Computed values

crystal & space group & case & functional & remark & result & experiment \\
\hline
HfZr$_{2}$TiS$_{8}$ & C222, No. 21 & - & MS1 & - & volume 23.7 Å³/atom & - \\
BaSrZr2O6 & I-42m & - & B3LYP & - & calculated smallest direct gap 5.504 eV & - \\
Ti6C3S2 & C2/m & -2% biaxial strain in the (100) plane & MACE-MPA-0 (machine-learned potential) & - & energy relative to the unstrained cell 9.272 meV/atom; mean in-plane stress, positive in tension -5.902 GPa & - \\
Y$_{4}$SeTe$_{5}$ & C2/m, No. 12 & biaxial ε$_{∥}$ = +2.4%, (010) plane & LDA & - & density of states within about 0.2 eV of the Fermi level 0.152 states/eV per atom & - \\
hemusite (Cu$_{6}$SnMoS$_{8}$) & - & shear strain of +1.8% between the [110] and [001] directions & B3PW91 & - & calculated smallest direct gap 2.126 eV & - \\
AgScInAl & Pmmm, No. 47 & -1.5% [010] uniaxial strain & r2SCAN & - & lattice constant a 4.186 Å; lattice constant b 4.272 Å; lattice constant c 4.304 Å; density 6.357 g/cm³; mean distance to the nearest neighbour 2.991 Å; shortest distance from Ag to its first shell of neighbours 2.991 Å & - \\
Ti$_{2}$FeIr$_{2}$CuGa$_{2}$ & P$\bar{4}$m2, No. 115 & biaxial ε$_{∥}$ = -1.5%, (001) plane & PBEsol & - & strain normal to the (001) plane 2.109 % & - \\
indium fluoride (InF$_{3}$) & R$\bar{3}$c, No. 167 & biaxial ε$_{∥}$ = +1.5%, (0001) plane & PBEsol & without LO-TO splitting & top optical phonon 585 cm-1 & - \\
C6H9N3S2 & P21 & +3% biaxial strain in the (001) plane & DD-r2SCANH & - & calculated smallest direct gap 4.365 eV & - \\
FePdTi2 & P4/mmm & - & PBEsol & - & volume 14.0 Å³/atom & - \\
TiSn3S4Te4 & C2 & +1.5% biaxial strain in the (100) plane, other dimensions held & OFR2 & - & calculated band gap 0.00 eV & - \\
tin dioxide (SnO$_{2}$) & Fd$\bar{3}$m, No. 227 & -1.2% [110] uniaxial strain & DD-r2SCANH & - & calculated band gap 5.09 eV & SnO2 (P42/mnm): band gap = 3.5 eV (n-type electrode) \\
Ti3Co2NiSi3 & Cm & +1.5% biaxial strain in the (001) plane, other dimensions held & PBEsol & - & density of states within about 0.2 eV of the Fermi level 0.656 states/eV per atom; energy relative to the unstrained cell 6.419 meV/atom; mean in-plane stress, positive in tension 4.908 GPa & - \\
InPbTeF & P4/nmm, No. 129 & - & PBEsol & - & density 7.831 g/cm³; mean distance to the nearest neighbour 2.858 Å; lattice constant a 4.198 Å; lattice constant c 11.28 Å; mean distance from the In site to its 8 nearest neighbours 3.163 Å & - \\
CdHgSSe & P3m1, No. 156 & biaxial ε$_{∥}$ = -0.8%, (0001) plane & PBEsol+D3(BJ) & - & lowest optical phonon at the zone centre (negative if imaginary) 17.18 cm⁻¹ & - \\
C$_{6}$H$_{8}$N$_{2}$O$_{3}$ & C2/c, No. 15 & under an applied pressure of 3 GPa & PET-OMAD-S+D3(BJ) (machine-learned potential) & - & volume 7.5 Å³/atom & C6H8N2O3 (C2/c) at ambient pressure: volume = 9.15 Å³/atom (120 K, diffraction) \\
Ta$_{3}$Nb$_{7}$ & C2/m, No. 12 & biaxial ε$_{∥}$ = +1%, (010) plane & PET-MAD-S 1.6 (machine-learned potential) & - & energy relative to the unstrained cell 1.016 meV/atom; mean in-plane stress, positive in tension 0.906 GPa & - \\
In$_{3}$Al$_{2}$P$_{4}$Sb & R3m, No. 160 & - & r2SCAN & - & energy of formation -0.38 eV/atom & - \\
praseodymium silver antimonide (PrAg3Sb2) & #164 & - & mTASK & - & density of states within about 0.2 eV of the Fermi level 0.793 states/eV per atom; spin polarisation near the Fermi level 83.61 %; largest spin moment on one atom 2.086 μB & - \\
ZrTiO4 & Pmmm & - & r2SCAN & - & lattice constant a 3.126 Å; lattice constant b 6.689 Å; lattice constant c 6.729 Å; density 4.794 g/cm³; mean distance to the nearest neighbour 2.009 Å; shortest distance from O to its first shell of neighbours 1.962 Å & ZrTiO4 (orthorhombic, Pbcn): density = 5.15 g/cm³ (theoretical density from unit cell) \\
Cu$_{2}$CdGeTe$_{4}$ & I$\bar{4}$, No. 82 & biaxial ε$_{∥}$ = -4.5%, (001) plane & PBEsol & - & volume 27.1 Å³/atom & - \\
Au$_{6}$AgAl$_{2}$ & Fmmm, No. 69 & - & vdW-DF2 & - & density of states within about 0.2 eV of the Fermi level 0.254 states/eV per atom & - \\
sulfur dioxide (SO$_{2}$) & Aea2, No. 41 & under an applied pressure of 1 GPa & r2SCAN & - & hole mass (harmonic mean over directions) 1.849 m_e & - \\
Cs$_{3}$Rb$_{2}$AuSbAs & R3m, No. 160 & - & PET-OMAD-S (machine-learned potential) & - & lowest optical phonon at the zone centre (negative if imaginary) 33.42 cm⁻¹ & - \\